Q: What does WC give for Fe2Pd [P-3m1]?
A: The calculated bandgap energy is 0.0 eV.

Task: estimate the r2SCAN result for Ti5Pb3 [P63/mcm] (under uniaxial strain of +1.2% in the [0001] direction).
Answer: calculated bandgap energy 0.0 eV

Q: What does PBEsol+DMFT give for ScNb2O6 [P21] (+1% uniaxial strain along [100])?
A: The calculated bandgap energy is 0.0 eV.

Task: estimate the mBEEF result for Cu2TiS2Te [Imm2].
Answer: calculated bandgap energy 0.4 eV

Task: estimate the HSE06 result for YNi2Pb [P63/mmc].
Answer: calculated bandgap energy 0.0 eV

Q: What does vdW-DF-cx give for W6CoPtNi4 [Amm2]?
A: The calculated bandgap energy is 0.0 eV.

Task: estimate the HSE06 result for Fe2RuNi2Cu [C2] (spins up-up-down).
Answer: calculated bandgap energy 0.0 eV

Q: What does MS2 give for ZnAl4As4S [R3m]?
A: The calculated bandgap energy is 1.8 eV.

Task: estimate the LDA (VWN) result for IrB2 [Pmmn].
Answer: calculated bandgap energy 0.0 eV

Task: estimate the HSE06 result for HgCoC4N4Se4 [I-4] (+0.8% (001) biaxial strain).
Answer: calculated bandgap energy 3.2 eV

Q: What does HSE06 give for lanthana [Pnma] (+0.5% (100) biaxial strain)?
A: The calculated bandgap energy is 3.9 eV.
As measured, unstrained La2O3 (P-3m1) has a band gap of 5.4 eV (single crystal, optical absorption edge).

Q: What does WC give for strontium thioaluminate [I422]?
A: The calculated bandgap energy is 3.8 eV.

Task: estimate the HSE06 result for YLuAu6 [Pmm2].
Answer: calculated bandgap energy 0.0 eV

Q: What does HSE06 give for alpha-PbO2 [Pbcn]?
A: The calculated bandgap energy is 0.2 eV.
Measurements on PbO2 (β, P42/mnm) find an optical gap of 1.7 eV.

Q: What does GW (G0W0 from r²SCAN) give for Tl2MnSnTe4 [I-42m] (+1% biaxial strain in the (001) plane)?
A: The calculated bandgap energy is 1.1 eV.

Q: What does r2SCAN give for D022 niobium trialuminide [I4/mmm] ([100]–[001] shear strain: +2.25%)?
A: The calculated bandgap energy is 0.0 eV.
In the lab, unstrained NbAl3 (phase not stated) shows a band gap of 0 eV (metallic, no gap).